In the lab, CsAu (Pm-3m) shows a volume of 38.60 Å³/atom (293 K, diffraction). When CsAu (Fm-3m) is calculated with r2SCAN+rVV10, the atomic volume is 45 Å³ per atom.
When CsFe2F6 (Imma) is calculated with r2SCAN+U, the maximum local magnetic moment is 4.06 Bohr magnetons, the magnetisation μ_0M is 0.00 T and the min(E_non-FM) − E_FM is -39 meV per magnetic atom.